Calculated properties

Within DFT-PBE, FePt2 [I4/mmm] is found to have a V/N of 14.5 Å3/atom.
PdTe2 [Pa-3] was studied in r2SCAN+rVV10, where its V/N equals 24.4 Å3/atom. When PdTe2 (P-3m1) is measured, the volume is 23.90 Å³/atom (113 K, diffraction).
Within rigid-ion Morse (force field), GeO2 [P3_221] (9 GPa) is found to have a V/N of 12.4 Å3/atom. In experiments on GeO2 (P3121) at ambient pressure, the volume is 13.54 Å³/atom (298 K, diffraction).
Within MACE-MPA-0+D3(BJ) (machine-learned potential), Lu2In2AlGaN6 [Pm] is found to have a V/N of 11.4 Å3/atom.
Within CHGNet 0.3.0 (machine-learned potential), TiO2 (anatase) is found to have a V/N of 11.7 Å3/atom. Experimentally, it has a volume of 11.37 Å³/atom (298 K, diffraction).
Within DFT-r2SCAN, NiS [Fm-3m] is found to have a V/N of 13.0 Å3/atom. Experimentally, NiS (R3m) has a volume of 14.02 Å³/atom (diffraction).
Within PET-OMAD-S (machine-learned potential), Ta2WMo2 [Fmmm] (-1.6% axial strain in the [001] direction) is found to have a V/N of 16.2 Å3/atom.
HfZr5N6 [C2/m] was studied in MACE-MPA-0 (machine-learned potential), where its V/N equals 12.1 Å3/atom.
CuFeSe2 [P3m1] was studied in DFT-PBE, where its V/N equals 21.5 Å3/atom. In experiments on CuFeSe2 (P-42c), the volume is 21.12 Å³/atom (diffraction).
Within PBE+U, NaMn2PbF9 [C2/c] is found to have a V/N of 14.2 Å3/atom.
Within PBE+D3(BJ), ZrI4 [C2/c] (-2.25% biaxial strain in the (001) plane) is found to have a V/N of 37.9 Å3/atom.
Within DFT-r2SCAN, LiTaF3 [P6_3/mmc] (-0.8% axial strain in the [1-100] direction) is found to have a V/N of 17.2 Å3/atom.